Computed values

Compound & Space group & System & lab value & Functional & Remark & Result \\
\hline
Sn5Ge11 & Pmm2 & ε_biax = -1.5% in the (010) plane & - & MACE-MPA-0 (machine-learned potential) & - & volume 26.2 Å³/atom \\
Ge3Si3N8 & Pm & +2% biaxial strain in the (010) plane & - & DFT-PBEsol & - & volume 11.7 Å³/atom \\
CdMgSSe & Pmm2 & - & - & PET-OMat-S (machine-learned potential) & - & volume 26.4 Å³/atom \\
ScAlO3 & R3 & - & - & DFT-HSE06 & - & calculated smallest direct gap 6.483 eV \\
KBiSn2O6 & Pmm2 & - & - & RPBE & - & calculated smallest direct gap 1.872 eV \\
TaZrS4 & P2/m & - & - & PBE+D3(BJ) & - & density of states within about 0.2 eV of the Fermi level 0.353 states/eV per atom \\
La2NiAlO6 & P4/mmm & - & - & CHGNet 0.3.0 (machine-learned potential) & - & elastic constant C44 68.14 GPa; Poisson's ratio (Hill average) 0.298; longitudinal speed of sound in a polycrystal 6.061 km/s; transverse speed of sound in a polycrystal 3.253 km/s; elastic Debye temperature 481.3 K \\
TaNb3C4 & Pmmm & -1.5% [001] uniaxial strain & - & DFT-r2SCAN & - & volume 11.1 Å³/atom \\
BiVTe4 & P-6m2 & - & - & DFT (LDA) & - & density of states within about 0.2 eV of the Fermi level 0.739 states/eV per atom; spin polarisation near the Fermi level -20.40 %; largest spin moment on one atom 0.565 μB \\
Rb2TaNbO6 & Pm & - & - & DFT-PBEsol & - & mean distance from the Rb site to its 12 nearest neighbours 2.862 Å \\
karrooite (MgTi2O5) & Cmcm & at 5 GPa & MgTi2O5 (Cmcm) at ambient pressure: volume = 11.37 Å³/atom (diffraction) & MACE-MPA-0 (machine-learned potential) & - & volume 11.4 Å³/atom \\
Ag3Sb & P-6m2 & ε_biax = +2% in the (0001) plane & - & vdW-DF2 & doubtful & density of states within about 0.2 eV of the Fermi level 0.417 states/eV per atom; mean Fermi velocity 8.335 10⁵ m/s \\
Sr2ZrTiO6 & Amm2 & relaxed from the Cm phase & - & DFT (LDA) & doubtful: it includes the strain energy of another functional's geometry & energy relative to the Amm2 structure -0.01 meV/atom \\
LiMg2Ge & Fm-3m & - & - & PW91 & - & density of states within about 0.2 eV of the Fermi level 0.492 states/eV per atom; mean Fermi velocity 7.749 10⁵ m/s \\
FeCoPtNi & Pmmm & ε_biax = -0.8% in the (010) plane & - & optB88-vdW & - & volume 12.4 Å³/atom \\
FeMn2Ni3 & P4mm & - & - & MACE-MPA-0 (machine-learned potential) & - & energy of formation 0.00 eV/atom \\